{"formula": "Na3VAs2Cl2", "sg": "#42", "case": "at p = 1 GPa", "xc": "AM05", "cell volume per atom [Å^3/atom]": 23.5}
{"formula": "Ti2SiGe3", "sg": "C2", "case": "-0.5% uniaxial strain along [001]", "xc": "PET-MAD-S 1.6 (machine-learned potential)", "cell volume per atom [Å^3/atom]": 15.3}
{"formula": "tetragonal WSi2", "sg": "I4/mmm", "measured": "volume 13.48 Å³/atom (diffraction)", "xc": "PBEsol", "cell volume per atom [Å^3/atom]": 13.4}
{"formula": "MgCl2", "sg": "Pnnm", "measured": "MgCl2 (P-3m1): volume 22.68 Å³/atom (diffraction)", "xc": "r2SCAN", "cell volume per atom [Å^3/atom]": 21.7}
{"formula": "Au2CuIn", "sg": "#156", "xc": "PBEsol", "cell volume per atom [Å^3/atom]": 17.3}
{"formula": "HgZnS2", "sg": "#160", "xc": "LDA", "cell volume per atom [Å^3/atom]": 21.0}
{"formula": "Ta3AlC2 MAX phase", "case": "+1% strain applied along the [1-100] axis", "measured": "unstrained Ta3AlC2 (P63/mmc): volume 13.32 Å³/atom (293 K, diffraction)", "xc": "PET-MAD-S 1.6 (machine-learned potential)", "cell volume per atom [Å^3/atom]": 13.2}
{"formula": "LaThRu6B4", "sg": "#191", "case": "-3% biaxial strain parallel to (10-10)", "xc": "MACE-MPA-0 (machine-learned potential)", "cell volume per atom [Å^3/atom]": 13.5}
{"formula": "TiTa3Nb2C3", "sg": "Cm", "case": "-1% biaxial strain in the (001) plane", "xc": "PET-OMat-S (machine-learned potential)", "cell volume per atom [Å^3/atom]": 13.7}
{"formula": "NbGeSb", "sg": "#129", "xc": "PBEsol", "cell volume per atom [Å^3/atom]": 18.7}
{"formula": "cubic lead(II) titanate", "sg": "#221", "case": "starting from the Pm-3m structure", "measured": "PbTiO3 (P4mm): volume 12.68 Å³/atom (298 K, diffraction)", "xc": "LDA", "cell volume per atom [Å^3/atom]": 11.7}
{"formula": "MgZnO2", "sg": "P3m1", "xc": "PBEsol", "cell volume per atom [Å^3/atom]": 11.9}
{"formula": "CoNi3GeSi3", "sg": "Pm", "xc": "LDA", "cell volume per atom [Å^3/atom]": 11.8}
{"formula": "SiC (carborundum)", "sg": "#51", "measured": "SiC (R3m): volume 10.33 Å³/atom (diffraction)", "xc": "PBEsol", "cell volume per atom [Å^3/atom]": 10.7}
{"formula": "Ge2BiSbSe5", "sg": "Cm", "xc": "PBEsol", "cell volume per atom [Å^3/atom]": 25.7}
{"formula": "CaAgZn", "sg": "#12", "case": "-1.5% biaxial strain parallel to (001)", "xc": "PBEsol", "cell volume per atom [Å^3/atom]": 20.9}
{"formula": "LiTl3Ga3Bi", "sg": "#99", "xc": "PBEsol", "cell volume per atom [Å^3/atom]": 23.5}
{"formula": "Mg3CdZn2O6", "sg": "#8", "case": "-1.2% biaxial strain parallel to (001)", "xc": "PBEsol", "cell volume per atom [Å^3/atom]": 12.4}
{"formula": "VO2(B)", "sg": "C2/m", "measured": "volume 11.42 Å³/atom (diffraction)", "xc": "PET-OMat-S (machine-learned potential)", "cell volume per atom [Å^3/atom]": 12.0}
{"formula": "LaAl2Pb2", "sg": "#164", "xc": "PBEsol", "cell volume per atom [Å^3/atom]": 27.6}
{"formula": "Sr2TiSnO6", "sg": "#87", "case": "+0.75% strain applied along the [001] axis", "xc": "LDA", "cell volume per atom [Å^3/atom]": 12.3}
{"formula": "zinc-blende InP", "sg": "F-43m", "case": "-1% uniaxial strain along [111]", "measured": "unstrained InP (F-43m): volume 25.27 Å³/atom (diffraction)", "xc": "PET-MAD-S 1.6+D3(BJ) (machine-learned potential)", "cell volume per atom [Å^3/atom]": 25.2}
{"formula": "wurtzite gallium monoarsenide", "measured": "GaAs (F-43m): volume 22.59 Å³/atom (diffraction)", "xc": "GFN1-xTB (tight binding)", "cell volume per atom [Å^3/atom]": 24.1}
{"formula": "Ca2N (calcium subnitride)", "sg": "#166", "measured": "volume 24.02 Å³/atom (298 K, diffraction)", "xc": "PBEsol", "cell volume per atom [Å^3/atom]": 23.3}